Simulation summary

PBE predicts that C14 SrMg2 [P6_3/mmc] has a density of states within about 0.4 eV of the Fermi level of 0.763 states/eV per atom.
Experiment gives Al0.75Ga0.25N (alloy, wurtzite, P63mc) a band gap of 5.25 eV (film, 300 K, deep-UV photoluminescence). PBEsol predicts that a lead-on-aluminum substitution (Pb_{Al}) (site 2 of 3) in GaAl3N4 [Cm] (doped with 16.7% Pb, biaxially strained by +2.4% in the (001) plane ({10-11} in parent hexagonal indices)) has a calculated widest gap near the Fermi level of 1.435 eV and a calculated gap between filled and empty levels of 0.000 eV.
SevenNet-l3i5 (machine-learned potential) gives neutral indium on the aluminum site (In_{Al}) in InGa2Al3P6 [P31m] (relative to the pure elements, supercell of 36 atoms) a formation energy of 0.9 eV.
RPBE predicts that the (111) facet of Si (6.3 Å layer with hydrogen surface passivation) (remark: doubtful: it includes the strain energy of another functional's geometry) has a surface energy relative to the bulk and H2 molecules of 0.092 J/m².
PBEsol predicts that Ti2CN [Imm2] (remark: doubtful) has a density of states within about 0.4 eV of the Fermi level of 0.615 states/eV per atom.
Experimentally, AlN (P63mc) has an electron affinity of 1.9 eV. LDA gives the (110) facet of rock-salt AlN (22.9 Å slab) an electron affinity of 3.6 eV.
PBE predicts that the neutral nitrogen vacancy (V_{N}) in Nb2CN [Imm2] (periodic cell with 32 atoms) has a density of states within about 0.4 eV of the Fermi level of 0.490 states/eV per atom.
PBE gives a 2D slab of NbMoS4 (remark: doubtful) a density of states within about 0.4 eV of the Fermi level of 0.459 states/eV per atom.
RPBE gives a zirconium-on-potassium substitution (Zr_{K}) in KBi2 [I4_1/amd] (doped at 1 in 8, biaxially strained by +3.6% in the (001) plane) (remark: doubtful: it includes the strain energy of another functional's geometry) a substitution energy of 3.0 eV.
PBE predicts that Hf2CN [Pmmn] has a lattice constant a of 3.252 Å, a lattice constant b of 4.582 Å, a lattice constant c of 6.511 Å, a density of 13.11 g/cm³, a mean distance to the nearest neighbour of 2.275 Å and a shortest distance between two atoms of 2.259 Å.
RPBE predicts that a manganese-on-copper substitution (Mn_{Cu}) (next to 2 Al and 10 Cu) in Cu5Al3 [C2/m] (on 1 of 15 sublattice sites) has a density of states within about 0.4 eV of the Fermi level of 0.335 states/eV per atom, a spin polarisation near the Fermi level of -10.30 %, a net spin moment of the cell of 3.707 μB and a largest spin moment on one atom of 3.336 μB.
When Ag (Fm-3m) is measured, the work function is 4.52 eV. PBEsol predicts that the (0001) facet of Ag [R-3m] (7.1 Å slab) (remark: doubtful) has a work function of 4.6 eV.
PET-OMat-S (machine-learned potential) predicts that the (100) facet of Pb6S5Se [C2/m] (12.8 Å slab) has a surface energy of 0.3 J/m².
LDA gives In3AlS6 [R3] a calculated band gap of 0.7 eV.
PBE+D3(BJ) predicts that a 2D slab of Sb4Se5S [Pmn2_1] (1 layer thick) has a calculated band gap of 0.9 eV.
r2SCAN predicts that the (010) facet of In2GaAl3P3As3 [Cm] (12.1 Å slab) has an ionization energy of 5.5 eV.